Calculated properties

PET-OMat-S+D3(BJ) (machine-learned potential) predicts that Cs2PdH2 (space group Pnnm, No. 58) has a Hill shear modulus of 3.60 GPa, a Hill-averaged Young's modulus of 9.78 GPa, a polycrystalline Poisson's ratio ν (Hill average) of 0.359, a polycrystalline P-wave velocity of 2.048 km s⁻¹, a polycrystalline transverse sound velocity of 0.960 km s⁻¹ and a Debye temperature (elastic) of 101.5 K.

PET-OMAD-S (machine-learned potential) gives La3ScLu4S12 (space group Pm, No. 6) a Hill shear modulus of 17.26 GPa, a Hill-averaged Young's modulus of 47.10 GPa, a Γ-point frequency of the computational cell's topmost phonon branch of 308.5 cm⁻¹, an E_mix (ref. LaLuS3 and ScLuS3, both Pnma) of 5.966 meV/atom, a polycrystalline Poisson's ratio ν (Hill average) of 0.364 and a polycrystalline P-wave velocity of 3.797 km s⁻¹.

DFT-PBEsol gives Sc6AlN7 (space group Immm, No. 71) a Hill shear modulus of 162.8 GPa, a Hill-averaged Young's modulus of 390.5 GPa and a polycrystalline Poisson's ratio ν (Hill average) of 0.199.

PET-OMat-S (machine-learned potential) predicts that Fe2PdMn5Co (space group Cm) has a Hill shear modulus of 74.58 GPa, a Hill-averaged Young's modulus of 184.7 GPa, a Γ-point frequency of the computational cell's topmost phonon branch of 253.7 cm⁻¹, an E_mix (ref. Fe2PdMn6 and Fe2PdCo6, both C2/m) of 5.092 meV/atom, a polycrystalline Poisson's ratio ν (Hill average) of 0.238 and a polycrystalline P-wave velocity of 5.031 km s⁻¹.

MACE-MPA-0 (machine-learned potential) predicts that Ti2TaNb3Mn6 (space group I4mm, No. 107) has a Hill shear modulus of 83.78 GPa, a Hill-averaged Young's modulus of 223.7 GPa, a Γ-point frequency of the computational cell's topmost phonon branch of 286.6 cm⁻¹, an E_mix (ref. TiNb2Mn3 and TiTa2Mn3, both P4/mmm) of -1.317 meV/atom, a polycrystalline Poisson's ratio ν (Hill average) of 0.335 and a polycrystalline P-wave velocity of 6.227 km s⁻¹.

PET-OMat-S (machine-learned potential) predicts that WPt5Cu4 (space group P4/mmm) has a Hill shear modulus of 69.85 GPa, a Hill-averaged Young's modulus of 187.3 GPa, a second-order elastic constant C11 of 319.3 GPa, a second-order elastic constant C12 of 120.2 GPa, a second-order elastic constant C13 of 171.8 GPa and a second-order elastic constant C33 of 216.3 GPa.

PET-OMat-S (machine-learned potential) predicts that Sr2CaPbS4 (space group P2/m, No. 10) has a Hill shear modulus of 32.31 GPa, a Hill-averaged Young's modulus of 79.98 GPa and a polycrystalline Poisson's ratio ν (Hill average) of 0.238.

DFT-PBEsol gives CuSnSbSe3 (space group P21/m, No. 11) a Hill shear modulus of 18.73 GPa, a Hill-averaged Young's modulus of 48.74 GPa, a polycrystalline Poisson's ratio ν (Hill average) of 0.301, a polycrystalline P-wave velocity of 3.236 km s⁻¹ and a polycrystalline transverse sound velocity of 1.726 km s⁻¹.

EAM (force field) predicts that Fe2Co3Pd3 (space group P3m1, No. 156) has a Hill shear modulus of 52.75 GPa, a Hill-averaged Young's modulus of 143.2 GPa, a second-order elastic constant C11 of 248.9 GPa, a second-order elastic constant C12 of 153.4 GPa, a second-order elastic constant C13 of 109.2 GPa and a second-order elastic constant C33 of 262.4 GPa.

MACE-MPA-0 (machine-learned potential) predicts that Th2NBiO (space group I-4m2) has a Hill shear modulus of 45.11 GPa, a Hill-averaged Young's modulus of 116.2 GPa, a second-order elastic constant C11 of 172.2 GPa, a second-order elastic constant C12 of 68.29 GPa, a second-order elastic constant C13 of 48.22 GPa and a second-order elastic constant C33 of 153.7 GPa.

DFT-HSE06 predicts that KRbMnF5 (space group Pmmm, No. 47) has a Hill shear modulus of 9.31 GPa, a Hill-averaged Young's modulus of 24.61 GPa, a largest single-site spin moment (m_max) of 3.767 μ_B, a polycrystalline Poisson's ratio ν (Hill average) of 0.321, a polycrystalline P-wave velocity of 3.402 km s⁻¹ and a polycrystalline transverse sound velocity of 1.747 km s⁻¹.

DFT-r2SCAN predicts that HgMgSe2 (space group I-42d, No. 122) has a Hill shear modulus of 15.30 GPa, a Hill-averaged Young's modulus of 41.59 GPa, a second-order elastic constant C11 of 60.12 GPa, a second-order elastic constant C12 of 43.44 GPa, a second-order elastic constant C13 of 43.82 GPa and a second-order elastic constant C33 of 62.40 GPa.

DFT-PBEsol predicts that CdHgZn2Te4 (space group P-4m2) has a Hill shear modulus of 18.17 GPa, a Hill-averaged Young's modulus of 48.13 GPa, a second-order elastic constant C11 of 74.11 GPa and a second-order elastic constant C12 of 24.41 GPa.

SevenNet-l3i5 (machine-learned potential) gives BaCaAg2Zn2 (space group P-3m1) a Hill shear modulus of 12.93 GPa, a Hill-averaged Young's modulus of 35.08 GPa, a second-order elastic constant C11 of 78.33 GPa, a second-order elastic constant C12 of 39.71 GPa, a second-order elastic constant C13 of 25.43 GPa and a second-order elastic constant C33 of 47.90 GPa.

MACE-MPA-0 (machine-learned potential) gives TiNbCN (space group C2/m, No. 12) a Hill shear modulus of 157.5 GPa, a Hill-averaged Young's modulus of 399.3 GPa, a polycrystalline Poisson's ratio ν (Hill average) of 0.268, a polycrystalline P-wave velocity of 8.681 km s⁻¹, a polycrystalline transverse sound velocity of 4.887 km s⁻¹ and a Debye temperature (elastic) of 739.2 K. Measurements on TiNbCN (alloy, Fm-3m) find a Young's modulus of 460 GPa (sound velocity) and a Poisson's ratio of 0.22 (sound velocity).

PET-OMat-S (machine-learned potential) predicts that SrVZnF6 (space group P312, No. 149) has a Hill shear modulus of 25.18 GPa, a Hill-averaged Young's modulus of 66.90 GPa, a second-order elastic constant C11 of 103.1 GPa, a second-order elastic constant C12 of 56.06 GPa, a second-order elastic constant C13 of 51.68 GPa and a second-order elastic constant C33 of 72.83 GPa.

MACE-MPA-0 (machine-learned potential) predicts that CrFe4Al6 (space group Immm, No. 71) has a Hill shear modulus of 51.87 GPa, a Hill-averaged Young's modulus of 134.3 GPa, a Γ-point frequency of the computational cell's topmost phonon branch of 354.6 cm⁻¹, an E_mix (ref. Fe5Al6 and Cr5Al6, both Immm) of 24.54 meV/atom, a polycrystalline Poisson's ratio ν (Hill average) of 0.295 and a polycrystalline P-wave velocity of 5.963 km s⁻¹.

PET-OMat-S (machine-learned potential) gives Cd2HgSe2Te (space group Cm) a Hill shear modulus of 13.58 GPa, a Hill-averaged Young's modulus of 36.53 GPa, a polycrystalline Poisson's ratio ν (Hill average) of 0.345, a polycrystalline P-wave velocity of 3.070 km s⁻¹, a polycrystalline transverse sound velocity of 1.492 km s⁻¹ and a Debye temperature (elastic) of 156.8 K.

SevenNet-l3i5 (machine-learned potential) predicts that Ga2Al6N6AsP (space group Cm, No. 8) has a Hill shear modulus of 51.94 GPa, a Hill-averaged Young's modulus of 136.4 GPa, a Γ-point frequency of the computational cell's topmost phonon branch of 666.8 cm⁻¹, an E_mix (ref. GaAl3N3As and GaAl3N3P, both Pm) of 0.492 meV/atom, a polycrystalline Poisson's ratio ν (Hill average) of 0.313 and a Vickers hardness (empirical model) of 7.843 GPa.

DFT-PBEsol predicts that Ni3Cu5 (space group Cmmm) has a Hill shear modulus of 68.46 GPa, a Hill-averaged Young's modulus of 183.6 GPa, a polycrystalline Poisson's ratio ν (Hill average) of 0.341, a polycrystalline P-wave velocity of 5.489 km s⁻¹, a polycrystalline transverse sound velocity of 2.698 km s⁻¹ and a Debye temperature (elastic) of 406.8 K.

DFT-PBEsol gives Zn2HfGeO6 (space group R3, No. 146) a Hill shear modulus of 51.24 GPa, a Hill-averaged Young's modulus of 139.8 GPa, a Γ-point frequency of the computational cell's topmost phonon branch of 668.9 cm⁻¹, an E_mix (ref. ZnGeO3 and ZnHfO3, both R-3) of 32.33 meV/atom, a polycrystalline Poisson's ratio ν (Hill average) of 0.364 and a polycrystalline P-wave velocity of 5.674 km s⁻¹.

PET-OMAD-S (machine-learned potential) gives Zr4Os (space group P-1, No. 2) a Hill shear modulus of 44.26 GPa, a Hill-averaged Young's modulus of 116.3 GPa, a polycrystalline Poisson's ratio ν (Hill average) of 0.314, a polycrystalline P-wave velocity of 4.215 km s⁻¹, a polycrystalline transverse sound velocity of 2.196 km s⁻¹ and a Debye temperature (elastic) of 269.1 K.

PET-MAD-S 1.6 (machine-learned potential) predicts that Tl4SSe (space group P-1, No. 2) has a Hill shear modulus of 9.33 GPa, a Hill-averaged Young's modulus of 23.88 GPa, a polycrystalline Poisson's ratio ν (Hill average) of 0.280, a polycrystalline P-wave velocity of 1.949 km s⁻¹, a polycrystalline transverse sound velocity of 1.077 km s⁻¹ and a Debye temperature (elastic) of 112.6 K.

EAM (force field) gives TaCo2Al5 (space group I4/mmm) (remark: doubtful: it relaxed to a cell whose proportions differ from the given one's by over 8%) a Hill shear modulus of 29.54 GPa, a Hill-averaged Young's modulus of 82.01 GPa, a second-order elastic constant C11 of 150.7 GPa, a second-order elastic constant C12 of 129.1 GPa, a second-order elastic constant C13 of 115.8 GPa and a second-order elastic constant C33 of 117.8 GPa.

vdW-DF2 gives Rb2K2Zn2SiGe (space group Amm2, No. 38) a Hill shear modulus of 6.50 GPa, a Hill-averaged Young's modulus of 16.94 GPa, a Γ-point frequency of the computational cell's topmost phonon branch of 281.6 cm⁻¹, a polycrystalline Poisson's ratio ν (Hill average) of 0.302, a polycrystalline P-wave velocity of 2.853 km s⁻¹ and a polycrystalline transverse sound velocity of 1.518 km s⁻¹.

PET-OMat-S (machine-learned potential) predicts that NaRhSe2 (space group R3m, No. 160) has a Hill shear modulus of 21.68 GPa, a Hill-averaged Young's modulus of 57.86 GPa, a second-order elastic constant C11 of 100.5 GPa, a second-order elastic constant C12 of 37.91 GPa, a second-order elastic constant C13 of 37.32 GPa and a second-order elastic constant C33 of 98.93 GPa.

MACE-MPA-0 (machine-learned potential) predicts that BaSrFe2Rh2P4 (space group C222, No. 21) has a Hill shear modulus of 39.08 GPa, a Hill-averaged Young's modulus of 101.4 GPa, a Γ-point frequency of the computational cell's topmost phonon branch of 369.0 cm⁻¹, an E_mix (ref. BaFeRhP2 and SrFeRhP2, both I-4m2) of 9.326 meV/atom, a polycrystalline Poisson's ratio ν (Hill average) of 0.297 and a polycrystalline P-wave velocity of 4.755 km s⁻¹.

MACE-MPA-0 (machine-learned potential) gives Ca3Sn2PbHg3O6Cl6 (space group Cm, No. 8) a Hill shear modulus of 15.70 GPa, a Hill-averaged Young's modulus of 41.54 GPa, a Γ-point frequency of the computational cell's topmost phonon branch of 547.7 cm⁻¹, an E_mix (ref. CaPbHgO2Cl2 and CaSnHgO2Cl2, both Cm) of -3.381 meV/atom, a polycrystalline Poisson's ratio ν (Hill average) of 0.323 and a polycrystalline P-wave velocity of 3.308 km s⁻¹.

SevenNet-l3i5 (machine-learned potential) gives MgAg2SiSe4 (space group I-42m, No. 121) a Hill shear modulus of 12.82 GPa, a Hill-averaged Young's modulus of 35.36 GPa, a second-order elastic constant C11 of 59.59 GPa, a second-order elastic constant C12 of 45.33 GPa, a second-order elastic constant C13 of 41.25 GPa and a second-order elastic constant C33 of 64.00 GPa.

MACE-MPA-0 (machine-learned potential) gives SrCuIn3 (space group I4mm) a Hill shear modulus of 19.84 GPa, a Hill-averaged Young's modulus of 51.71 GPa, a second-order elastic constant C11 of 64.63 GPa, a second-order elastic constant C12 of 24.58 GPa, a second-order elastic constant C13 of 38.37 GPa and a second-order elastic constant C33 of 65.32 GPa.

PET-OMat-S+D3(BJ) (machine-learned potential) gives YSc2H3I6 (space group Cm, No. 8) a Hill shear modulus of 16.29 GPa, a Hill-averaged Young's modulus of 41.51 GPa, an E_mix (ref. ScHI2 and YHI2, both R3m) of 6.690 meV/atom and a polycrystalline Poisson's ratio ν (Hill average) of 0.274.

SevenNet-0 (machine-learned potential) predicts that Hf2ZrTiGe4O16 (space group Pmm2, No. 25) has a Hill shear modulus of 92.32 GPa, a Hill-averaged Young's modulus of 238.1 GPa, a Γ-point frequency of the computational cell's topmost phonon branch of 816.3 cm⁻¹, an E_mix (ref. HfTiGe2O8 and HfZrGe2O8, both Imm2) of 4.303 meV/atom, a polycrystalline Poisson's ratio ν (Hill average) of 0.290 and a polycrystalline P-wave velocity of 6.924 km s⁻¹.